Simulation summary

1. V5RhGa2 in P-4m2, tetragonal: r2SCAN atomic volume 13.3 Å³/atom
2. C14H12BrClOS in P1: r2SCAN+rVV10 atomic volume 11.1 Å³/atom
3. TaNiZn in Pmma, orthorhombic: r2SCAN atomic volume 13.9 Å³/atom
4. Heusler Rh2MnGe in Fm-3m, cubic: r2SCAN atomic volume 13.8 Å³/atom
5. HfNbAl2 in P4/mmm, tetragonal: r2SCAN atomic volume 17.6 Å³/atom
6. Ni2SbTe in Pbcm, orthorhombic: r2SCAN atomic volume 17.7 Å³/atom
7. Fe5Ni5Ir2 in C2/m: r2SCAN atomic volume 11.9 Å³/atom
8. VCuAl in P4/nmm, tetragonal: r2SCAN atomic volume 13.2 Å³/atom
9. Rb4CeY3Te8 in R-3m, rhombohedral: r2SCAN+rVV10 atomic volume 37.5 Å³/atom
10. KBiGeS4 in P21/c, monoclinic: r2SCAN+rVV10 atomic volume 25.8 Å³/atom; vs experimental value: volume 26.33 Å³/atom (93 K, diffraction)
11. CaRh6Bi4 in P-6m2, hexagonal: r2SCAN atomic volume 19.6 Å³/atom
12. Ca2LaIn3 in Cmmm, orthorhombic: r2SCAN atomic volume 29.3 Å³/atom